{"formula": "rhombohedral InGa4P3As2", "sg": "R3m", "xc": "AM05", "hole effective mass mh* harmonically averaged over directions [mₑ]": 0.140}
{"formula": "orthorhombic Sb2RuFeO6", "sg": "Pmm2", "xc": "GGA-PBEsol", "remark": "doubtful", "DOS near EF (about ±0.2 eV) [states/eV per atom]": 0.355, "spin polarisation near the Fermi level [%]": -57.30, "maximum atom-resolved spin moment [μB]": 3.458}
{"formula": "trigonal Na2GaAlO4", "sg": "P-3m1", "xc": "SevenNet-l3i5 (machine-learned potential)", "volume [Å^3/atom]": 12.1}
{"formula": "tetragonal Sr3ZrTi2O9", "sg": "P4/mmm", "case": "+1.5% equibiaxial strain in (001)", "xc": "rigid-ion Morse (force field)", "volume [Å^3/atom]": 13.2}
{"formula": "Pb3HfTi2S9", "sg": "Cmmm", "xc": "PET-MAD-S 1.6 (machine-learned potential)", "volume [Å^3/atom]": 23.1}
{"formula": "orthorhombic TaNbP2", "sg": "Pmm2", "case": "[010] axis strained by +2%, remaining dimensions unchanged", "xc": "GGA-PBE", "remark": "doubtful", "DOS near EF (about ±0.2 eV) [states/eV per atom]": 0.106}
{"formula": "RuCoAl2", "sg": "P4/mmm", "case": "-2.4% biaxial strain in the (001) plane", "xc": "GGA-PBEsol", "DOS near EF (about ±0.2 eV) [states/eV per atom]": 0.517, "mean Fermi speed [10⁵ m/s]": 4.221, "energy difference ΔE with respect to the unstrained lattice [meV atom⁻¹]": 15.89, "average in-plane normal stress (+ tensile, − compressive) [GPa]": -8.485}
{"formula": "tetragonal AlSnTe2", "sg": "P4/mmm", "xc": "GGA-PBEsol", "volume [Å^3/atom]": 27.9}
{"formula": "YSc2N3", "sg": "P-3m1", "case": "-4.5% biaxial strain in the (0001) plane, other dimensions held", "xc": "GGA-PBEsol", "mean distance to the closest neighbouring atom [angstrom]": 2.217, "shortest Sc nearest-neighbour distance [angstrom]": 2.199, "longest Sc bond length in the first coordination shell [angstrom]": 2.199}
{"formula": "Ba2SrTi3O9", "sg": "Amm2", "case": "-1.5% uniaxial strain along [100]", "xc": "MACE-MPA-0 (machine-learned potential)", "energy difference ΔE with respect to the unstrained lattice [meV atom⁻¹]": 1.760, "uniaxial tensile stress (negative in compression) [GPa]": -2.824}
{"formula": "CSi9", "sg": "R3m", "xc": "PET-OMat-S (machine-learned potential)", "VRH shear modulus G [GPa]": 59.06, "E_Hill [GPa]": 146.3, "elastic stiffness constant C11 [GPa]": 163.3, "elastic stiffness constant C12 [GPa]": 52.22, "elastic stiffness constant C13 [GPa]": 49.55, "elastic stiffness constant C33 [GPa]": 213.8}
{"formula": "hexagonal WP", "sg": "P-6m2", "case": "+2% axial strain in the [11-20] direction", "xc": "rVV10", "calculated electronic band gap [eV]": 0.00, "experimental value": "unstrained WP (Pnma): band gap 0 eV (a metal, no gap)"}